Task: estimate the PBEsol+D3(BJ) result for NaTePO5 (P-1, triclinic).
Answer: computed band gap 3.76 eV
When NaTePO5 (P-1) is measured, the band gap is 3.83 eV (powder, 298 K, UV-vis-NIR diffuse reflectance).

Task: estimate the GAM result for Fe6PdNi5 (Cmmm, orthorhombic).
Answer: density of states within about 0.4 eV of the Fermi level 0.762 states/eV per atom, spin polarisation near the Fermi level -64.24 % and largest spin moment on one atom 2.948 μB

Task: estimate the r²SCAN result for a film, in (110) orientation, of GaSnBi (about 12 Å thick, with In for the outermost Ga).
Answer: work function 4.03 eV

Task: estimate the LDA result for the (10-10) surface plane of La2PdAl6 (P-3m1, trigonal) (21.0 Å film).
Answer: density of states within about 0.2 eV of the Fermi level 0.599 states/eV per atom

Task: estimate the vdW-DF-C09 result for the (100) surface plane of Ir3Cu4Al3 (P2/m, monoclinic) (22.5 Å film) (remark: doubtful: it includes the strain energy of another functional's geometry).
Answer: surface energy 2.36 J/m²

Q: What does GW (G₀W₀@r2SCAN) give for a P(O) center (site 2 of 3) in CsLi2H3O3 (P21/m, monoclinic) (16.7% P) (remark: doubtful)?
A: The computed widest gap near the Fermi level is 2.837 eV.

Task: estimate the HSE result for the (110) surface plane of TiMoGe4 (F222, orthorhombic) (8.5 Å film).
Answer: ionization energy 4.32 eV

Task: estimate the rVV10 result for V2Sn3Se10 (C2/m).
Answer: density of states within about 0.4 eV of the Fermi level 0.631 states/eV per atom, spin polarisation near the Fermi level 40.44 % and largest spin moment on one atom 1.045 μB

Task: estimate the LAK result for Cs2K2Na4TeSe3 (Pm) (remark: doubtful: it includes the strain energy of another functional's geometry).
Answer: energy of mixing from CsKNa2Te2 and CsKNa2Se2 in the P21/m structure 14.26 meV/atom

Q: What does HSE give for a film, in (101) orientation, of Sc2O (about 12 Å thick, with La for the outermost Sc)?
A: The work function is 2.52 eV.

Task: estimate the r²SCAN result for PtNiCu2Al6 (Cm, monoclinic).
Answer: computed band gap 0.00 eV

Task: estimate the HSEsol result for the (10-10) surface of Y3CBi (P63/mmc) (17.5 Å film).
Answer: work function 3.49 eV

Task: estimate the PET-OMat-S (machine-learned potential) result for BaAgGa3 (I4mm, tetragonal).
Answer: bulk modulus 43 GPa

Task: estimate the HSE result for NaO2Br (P21/c, monoclinic).
Answer: computed widest gap near the Fermi level 3.656 eV and computed gap between filled and empty levels 3.656 eV

Q: What does HSE give for a Pb(Zn) center in zinc tin antimonide (I-42d, tetragonal) (1 in 10) (remark: doubtful)?
A: The substitution energy is 1.43 eV.

Q: What does HSE12s give for HfZrTiS6 (Cm)?
A: The computed smallest direct gap is 1.538 eV.

Q: What does r²SCAN give for Y3Rh2In (P4/mmm, tetragonal)?
A: The computed band gap is 0.00 eV.

Task: estimate the r2SCAN+D3(BJ) result for a vanadium-for-Hf substitution in HfZr2SnSe8 (P-3m1, trigonal) (1 in 4).
Answer: largest spin moment on one atom 1.611 μB

Task: estimate the PET-OMat-S+D3(BJ) (machine-learned potential) result for a neutral Te(S) center in Zn3S2Te (Imm2, orthorhombic) (30-atom cell, from the pure elements).
Answer: formation energy 1.11 eV

Q: What does GGA-PBEsol give for the (100) surface plane of BaNiGe (Pnma, orthorhombic) (11.7 Å film)?
A: The work function is 2.68 eV.

Q: What does HISS give for the (11-20) surface plane of ordered In0.25Al0.75P0.25As0.75 (R3m, rhombohedral) (4.1 Å film)?
A: The computed band gap is 2.89 eV.

Task: estimate the PET-OMat-S (machine-learned potential) result for a neutral Mg(Sb) center in Mg2Pd3Sb (P-3m1, trigonal) (36-atom cell, from the pure elements).
Answer: formation energy -0.49 eV

Q: What does GGA-PBEsol give for Cu3NiTeSe3 (R3m, rhombohedral)?
A: The density of states within about 0.4 eV of the Fermi level is 0.740 states/eV per atom, the shear modulus (Hill average) is 14.27 GPa, the Young's modulus (Hill average) is 37.09 GPa, the highest zone-centre vibration of the computed cell is 235.6 cm⁻¹, the energy of mixing from Cu3NiTe4 and Cu3NiSe4 in the P-43m structure is -8.486 meV/atom and the Poisson's ratio (Hill average) is 0.300.

Q: What does r²SCAN give for the (11-20) surface plane of AISe (P3m1, trigonal) (6.4 Å film)?
A: The electron affinity is 4.50 eV.

Q: What does r²SCAN give for a neutral V(Co) center (site 1 of 3) in Co3Ni5 (Pmm2, orthorhombic) (32-atom cell, Co-rich)?
A: The formation energy is 1.72 eV.

Task: estimate the HSE result for a neutral Al(Zn) center in Ti2ZnAl3 (P63/mmc, hexagonal) (36-atom cell, from the pure elements) (remark: doubtful: it includes the strain energy of another functional's geometry).
Answer: formation energy -0.19 eV

Q: What does HSE give for a Cd(Al) center in MoSi2-type Au2Al (1 in 16)?
A: The substitution energy is 0.83 eV.

Task: estimate the r²SCAN result for the (100) surface plane of TiNb5 (Cmmm, orthorhombic) (6.9 Å film).
Answer: mean distance to the nearest neighbour 2.779 Å, distance between the film's outermost nuclei 4.576 Å and shortest distance between two atoms 2.711 Å

Task: estimate the r2SCAN+rVV10 result for the (10-10) surface plane of Ag2V3S6Te (P-62m, hexagonal) (14.1 Å film).
Answer: density of states within about 0.2 eV of the Fermi level 0.288 states/eV per atom

Q: What does GGA-PBEsol give for RbScO2 (I-42d, tetragonal)?
A: The elastic Debye temperature is 284.5 K.

Task: estimate the r2SCAN+D3(BJ) result for a nanosheet of ordered MoSe1.5Te0.5 (P2/m, monoclinic) (2 layers).
Answer: electron affinity 3.74 eV

Task: estimate the GGA-PBEsol result for Ag2ZnSiS2Te2 (Fmm2, orthorhombic).
Answer: formation energy -0.24 eV per atom